Calculated properties

With r2SCAN, we obtain for VMo$_3$ intermetallic in Immm, #71 a volume of 15.0 Å³ per atom.
With HSE06, we obtain for In$_3$Ga$_3$As$_2$Sb$_4$ in P3m1, #156 a computed band gap of 0.00 eV.
Calculations on the indium hafnium nitride In$_2$HfN$_2$ in R-3m, #166 with rVV10 (remark: doubtful: the gap is so narrow that the bands may be inverted) yield a mean electron mass of 0.90 electron masses.
Calculations on K2In2SiGe3O12 in P1 with PBEsol (remark: without LO-TO splitting) yield a top optical phonon of 956 cm⁻¹.
Calculations on Ga$_3$NP$_2$ in I-4m2, #119 (ε = -3% along [001], all other strain components zero) with r2SCAN yield a mean distance to the nearest neighbour of 2.171 Å, a shortest distance from N to its first shell of neighbours of 2.055 Å and a longest distance from N to its first shell of neighbours of 2.055 Å.
Calculations on ZrTa$_3$Si$_4$Te$_4$ in I4mm, #107 with rVV10 yield a volume of 22.1 Å³ per atom.
Calculations on hcp Cd (at a pressure of 6 GPa) with SOGGA (remark: doubtful: the k-mesh, or the interpolation on it, may be too coarse) yield a volume of 18.9 Å³ per atom. Experimentally, Cd (P63/mmc) at ambient pressure has a volume of 21.59 Å³/atom (diffraction).
Calculations on Ti2HfIn in Cmmm with r2SCAN+D3(BJ) yield a volume of 19.1 Å³ per atom.
With AM05, we obtain for the aluminum oxide Al$_2$O$_3$ in P6$_3$/mmc, #194 (at a pressure of 8 GPa) a volume of 8.9 Å³ per atom. Measurements on Al2O3 (R-3c) at ambient pressure find a volume of 8.47 Å³/atom (diffraction).
With SevenNet-l3i5 (machine-learned potential), we obtain for ZnHfO3 in R3c a volume of 11.9 Å³ per atom.
Calculations on the cesium gallium fluoride Cs$_3$GaF$_6$ in P-1, #2 with r2SCAN yield a shear modulus (Hill average) of 5.61 GPa, a Young's modulus (Hill average) of 15.98 GPa, a highest zone-centre vibration of the computed cell of 523.9 cm⁻¹, a Poisson's ratio (Hill average) of 0.424, a longitudinal speed of sound in a polycrystal of 3.014 km/s and a transverse speed of sound in a polycrystal of 1.095 km/s.
With r2SCAN+D3(BJ), we obtain for Mo₂S₈TiW in P6̄m2, No. 187 a lattice constant a of 3.203 Å, a lattice constant c of 24.54 Å, a density of 5.179 g/cm³ and a mean distance to the nearest neighbour of 2.406 Å.
With SevenNet-0+D3(BJ) (machine-learned potential), we obtain for BeHg$_3$S$_2$Se$_2$ in Fmm2, #42 (ε$_{biax}$ = -1% in the (001) plane) an energy relative to the unstrained cell of 0.754 meV/atom and a mean in-plane stress, positive in tension of -0.514 GPa.
With PET-OMat-S (machine-learned potential), we obtain for MgBeSn2P2As2 in P1 (+1% biaxial strain in the (001) plane) a lowest optical phonon at the zone centre (negative if imaginary) of 77.59 cm⁻¹.
With PET-OMat-S (machine-learned potential), we obtain for the cesium strontium iron oxide Cs$_2$SrFeO$_6$ in Fm-3m, #225 (remark: not the ground state) a longitudinal speed of sound in a polycrystal of 4.448 km/s, a transverse speed of sound in a polycrystal of 2.399 km/s and an elastic Debye temperature of 308.8 K.
Calculations on ordered Ge$_{2.5}$Sn$_{0.5}$N$_4$ in R-3m, #166 with r2SCAN yield a mean electron mass of 0.19 electron masses.
With PBEsol+DMFT, we obtain for ordered Zr$_{0.5}$Hf$_{0.5}$Ru in P4/mmm, #123 a largest lasting moment of a d shell in the paramagnet of 0.000 μB, a largest instantaneous moment of a d shell of 1.462 μB and a mass enhancement of the quasiparticles of 1.061.
With LDA, we obtain for Sc$_2$GeN in P6$_3$/mmc, #194 an energy of formation of -1.59 eV per atom.
Calculations on Cd3S2Se in C2/c with PBEsol yield a lowest optical phonon at the zone centre (negative if imaginary) of 23.29 cm⁻¹.
Calculations on the niobium titanium silicide NbTiSi$_4$ in C2/m, #12 with PET-OMAD-S (machine-learned potential) yield a shear modulus (Hill average) of 67.36 GPa, a Young's modulus (Hill average) of 175.1 GPa, a Poisson's ratio (Hill average) of 0.300, a longitudinal speed of sound in a polycrystal of 6.896 km/s, a transverse speed of sound in a polycrystal of 3.689 km/s and an elastic Debye temperature of 507.1 K.
Calculations on Ga4CO4 in I-4 with SCAN (remark: doubtful) yield a hole mass (harmonic mean over directions) of 1.081 m_e.
Calculations on ordered Mg$_{0.5}$Zn$_{0.5}$Te in P-4m2, #115 with r2SCAN yield an energy of mixing from ZnTe and MgTe in the F-43m structure of 19.05 meV/atom.
With PET-OMat-S (machine-learned potential), we obtain for the titanium nitride TiN in P-6m2, #187 (lattice parameters set to MoN values) a lowest optical phonon at the zone centre (negative if imaginary) of 419.7 cm⁻¹.
Calculations on Ti$_3$Ta$_3$C$_2$N$_4$ in P3m1, #156 with PBEsol yield a bulk modulus of 312 GPa.